First-principles data

Formula & Symmetry & Case & Method & Remark & Result & lab value \\
\hline
CdSn2O3 & C2/m & +2.4% uniaxial strain along [010] & r²SCAN+D3(BJ)-ATM & - & average electron effective mass 0.50 m0 & - \\
Cr2 N5 Ti2 Zr1 & #160 & - & PET-OMat-S (machine-learned potential) & - & wavenumber of the lowest-lying optical phonon at the Brillouin zone centre (negative if imaginary) 98.90 cm^-1 & - \\
CaSi2 & P4132 & - & PET-OMat-S (machine-learned potential) & - & wavenumber of the lowest-lying optical phonon at the Brillouin zone centre (negative if imaginary) 70.12 cm^-1 & - \\
Cs1 Cu1 F4 Li1 & #123 & - & PBE & - & formation enthalpy -2.18 eV/atom & - \\
Pt2Pd2GeSi3 & Pm & -2.25% uniaxial strain along [010] & PBE & - & DOS near E_F (about ±0.2 eV) 0.286 states/eV per atom & - \\
magnesium metasilicate & #161 & biaxially strained by +2.4% in the (0001) plane & PBE & - & V/N 8.9 Å3/atom & unstrained MgSiO3 (Pbca): volume 10.41 Å³/atom (diffraction) \\
O6 Pb2 Ti1 Zr1 & #123 & - & PBEsol & - & hole effective mass m_h* harmonically averaged over directions 0.424 m0 & - \\
In1 Na3 O2 & #47 & - & r²SCAN+D4 & - & V/N 16.9 Å3/atom & - \\
h-barium titanate & - & biaxially strained by -1% in the (0001) plane & PBE & - & V/N 13.3 Å3/atom & unstrained BaTiO3 (P63/mmc): volume 13.21 Å³/atom (296 K, diffraction) \\
C2 Ge1 Si3 & #119 & - & LDA & without LO-TO splitting & ω_max(Γ) 697 cm^-1 & - \\
Eu1 Ge1 N2 & #156 & (0001) plane strained biaxially by +2%, remaining dimensions unchanged & PBEsol & - & average nearest-neighbor distance 2.007 angstrom; minimum distance from Eu to its nearest neighbors 2.273 angstrom; distance from europium to the furthest atom in its first coordination sphere 2.519 angstrom & - \\
strontium & #12 & - & r²SCAN & - & V/N 57.0 Å3/atom & Sr (Fm-3m): volume 56.32 Å³/atom (diffraction) \\
Ga2AlN3 & P3m1 & - & HSE06@PBE & - & theoretical minimum direct band gap 3.652 eV & Ga2AlN3 (alloy, P63mc): band gap 4.09 eV (film, photoluminescence peak) \\
HfZrTi2O8 & Pmm2 & +3.6% uniaxial strain along [001] & PBEsol & without LO-TO splitting & ω_max(Γ) 692 cm^-1 & - \\
La1 Rb1 S2 & #166 & (10-10) plane strained biaxially by +2.4%, remaining dimensions unchanged & r²SCAN & - & theoretical minimum direct band gap 3.264 eV & - \\
As1 Cd2 F1 & #160 & under 2 GPa pressure & r²SCAN+D4 & - & theoretical E_g 0.00 eV & - \\
Mn4 Se1 Te3 & #166 & +0.75% uniaxial deformation along [0001] & PBEsol & - & average lateral strain -0.242 % & - \\
BaSrZr2O6 & Cmmm & - & LDA & doubtful: it includes the strain energy of another functional's geometry & formation enthalpy -3.65 eV/atom & - \\
tantalum nitride & #189 & biaxially strained by -3% in the (0001) plane & revTPSS & - & DOS near E_F (about ±0.2 eV) 0.092 states/eV per atom; E(ε) − E(0) 45.45 meV/atom; avg. in-plane stress (+ = tension) -21.78 GPa & - \\
In1 N3 Sc2 & #164 & biaxially strained by +1% in the (10-10) plane & r²SCAN & - & c lattice constant 15.80 angstrom; mass per unit volume 5.706 g cm⁻³; average nearest-neighbor distance 2.259 angstrom; minimum distance from N to its nearest neighbors 2.243 angstrom; distance from nitrogen to the furthest atom in its first coordination sphere 2.336 angstrom; out-of-plane strain normal to (10-10) -0.521 % & - \\
c-boron nitride & - & -1.5% uniaxial deformation along [111] & PBEsol & - & E(ε) − E(0) 4.564 meV/atom; applied uniaxial stress (σ > 0 for tension) -15.43 GPa & - \\
Ti6C5 & C2/m & - & PET-OMAD-S (machine-learned potential) & - & compression modulus 191 GPa & - \\
Ba2TiSnO6 & Fm-3m & - & RPBE & - & formation enthalpy -2.42 eV/atom & - \\
silver metagermanate & #36 & - & SevenNet-l3i5 (machine-learned potential) & - & wavenumber of the lowest-lying optical phonon at the Brillouin zone centre (negative if imaginary) 30.80 cm^-1 & - \\